{"compound": "S1 Se1 Ti1", "space_group": "P3m1", "system": "on the lattice of HfSSe", "method": "PBE+D3(BJ)", "bulk modulus B0 [GPa]": 14}
{"compound": "ZrTiO4", "space_group": "Pmma", "system": "-4.5% biaxial strain in the (001) plane", "method": "PBE", "atomic volume [Å^3/atom]": 12.7}
{"compound": "ordered Ta0.5Nb0.5N", "space_group": "C2/m", "system": "-2.4% uniaxial strain along [100], other dimensions held", "method": "r²SCAN", "mean density of states in a window of roughly ±0.2 eV centred on EF [states/eV per atom]": 0.304, "strain energy Es [meV atom⁻¹]": 10.38, "uniaxial tensile stress (negative in compression) [GPa]": -12.72}
{"compound": "Al5 Cu1 Mo1 Ta1", "space_group": "P4/mmm", "system": "-2% biaxial strain in the (001) plane", "method": "PBEsol", "atomic volume [Å^3/atom]": 14.5}
{"compound": "ordered TiSe1.5S0.5", "system": "ultrathin sheet, +3% biaxial strain in its plane", "method": "PBE+rVV10L", "strain energy Es [meV atom⁻¹]": 18.54, "mean in-plane 2D stress (positive = tensile) [N/m]": 2.753}
{"compound": "La2TiScO6", "space_group": "P4/mmm", "method": "LDA", "formation energy [eV atom⁻¹]": -3.69}
{"compound": "Ge1 Se1", "system": "ultrathin sheet, -2% biaxial strain in its plane", "method": "HSEsol", "remark": "doubtful: the k-points may have missed a band edge, or a crossing of bands", "ionization potential (IP) [eV]": 4.17}
{"compound": "hexagonal NiS", "method": "PBE", "remark": "without LO-TO splitting", "top zone-centre optical mode [cm⁻¹]": 273, "experiment": "NiS (R3m): highest zone-centre phonon 370 cm⁻¹ (Raman)"}